DFT results

Within DFT-r2SCAN, Ba₂Zr₂Fe₂As₄O (space group I4/mmm, no. 139) is found to have an atomic volume of 23 Å³/atom.

orthorhombic perovskite CaCoO₃ was studied in DFT-r2SCAN, where its atomic volume equals 11 Å³/atom.

LiHgInPb (space group P2/m, no. 10) was studied in DFT-r2SCAN, where its atomic volume equals 25 Å³/atom.

Within r2SCAN+rVV10, K₂TlTaS₄ (space group Ama2, no. 40) is found to have an atomic volume of 28 Å³/atom.

Experimentally, Ag2O (Pn-3m) has a volume of 17.50 Å³/atom (diffraction). Within DFT-PBE, disilver oxide (space group Fd3̄m, no. 227) is found to have an atomic volume of 15 Å³/atom.

Within r2SCAN+D4, (POCl₃)(Cl₂) (space group P2₁/m, no. 11) is found to have an atomic volume of 26 Å³/atom.

CsPb₂ScO₆ (space group C2/m, no. 12) was studied in r2SCAN+rVV10, where its atomic volume equals 20 Å³/atom.

Within DFT-r2SCAN, Na3W2Mo2O12 (space group P4/mmm) is found to have an atomic volume of 12 Å³/atom.

Within DFT-r2SCAN, MgMnGa (space group P21/m) is found to have an atomic volume of 17 Å³/atom.

In experiments on UVN2 (Pnma), the volume is 11.57 Å³/atom (diffraction). Within DFT-r2SCAN, UVN2 (space group Pnma) is found to have an atomic volume of 12 Å³/atom.

Within r2SCAN+rVV10, CsZnSb₂ (space group I4/mmm, no. 139) is found to have an atomic volume of 34 Å³/atom.

Within DFT-r2SCAN, Fe3O4(OH) (space group Cm) is found to have an atomic volume of 11 Å³/atom.

Within DFT-r2SCAN, Nb₂Co₂GeSi (space group R3m, no. 160) is found to have an atomic volume of 15 Å³/atom.

Within DFT-r2SCAN, NaBeN (space group Pnma, no. 62) is found to have an atomic volume of 11 Å³/atom.

Within DFT-r2SCAN, Mn2RhAl (space group I4/mmm) is found to have an atomic volume of 14 Å³/atom.

Within DFT-r2SCAN, TaNiSi (space group P6̄2m, no. 189) is found to have an atomic volume of 13 Å³/atom.

As measured, PbSO3 (P21/m) has a volume of 14.77 Å³/atom (diffraction). lead sulphite (space group Pnma, no. 62) was studied in r2SCAN+rVV10, where its atomic volume equals 15 Å³/atom.

Within r2SCAN+rVV10, CsRb₂TlSe₂ (space group Pmn2₁, no. 31) is found to have an atomic volume of 37 Å³/atom.

Tc₂Al₅ (space group C2/m, no. 12) was studied in DFT-r2SCAN, where its atomic volume equals 14 Å³/atom.

U₃Co₂Ge₇ (space group Cmmm, no. 65) was studied in DFT-r2SCAN, where its atomic volume equals 18 Å³/atom.

Within DFT-r2SCAN, TiRhAl (space group Pnma, no. 62) is found to have an atomic volume of 15 Å³/atom.

Ba₂VWO₆ (space group Fm3̄m, no. 225) was studied in r2SCAN+U, where its atomic volume equals 13 Å³/atom.

CePt₃Be₆ (space group P6₃/m, no. 176) was studied in DFT-PBE, where its atomic volume equals 13 Å³/atom.

Within DFT-r2SCAN, Ba₂MgZnGe₂ (space group P4̄m2, no. 115) is found to have an atomic volume of 27 Å³/atom.

BaSn2S4 (space group Ama2) was studied in DFT-r2SCAN, where its atomic volume equals 29 Å³/atom.

Within DFT-HSE06, Na₂PdH₃ (space group P4/mmm, no. 123) is found to have an atomic volume of 16 Å³/atom.

KInSn₂S₆ (space group P3̄1m, no. 162) was studied in DFT-PBE, where its atomic volume equals 29 Å³/atom.

Within DFT-r2SCAN, PtSnSb (space group P2₁3, no. 198) is found to have an atomic volume of 23 Å³/atom.

Within r2SCAN+rVV10, K2PdSe2 (space group Immm) is found to have an atomic volume of 26 Å³/atom.

Within DFT-r2SCAN, LuW₅B₄ (space group Pmmm, no. 47) is found to have an atomic volume of 12 Å³/atom.

In the lab, BiBO3 (P21/c) shows a volume of 13.07 Å³/atom (diffraction). Within r2SCAN+rVV10, bismuth orthoborate (space group R3̄c, no. 167) is found to have an atomic volume of 13 Å³/atom.

Experimentally, BaNbO(IO3)5 (Cc) has a volume of 15.60 Å³/atom (293 K, diffraction). BaNbO(IO₃)₅ (space group Cc, no. 9) was studied in r2SCAN+rVV10, where its atomic volume equals 15 Å³/atom.